Calculated properties

cubic Na3Sb by DFT-LDA => atomic volume 24.4 Å^3/atom; vs measured: Na3Sb (P63/mmc): volume 29.48 Å³/atom (diffraction)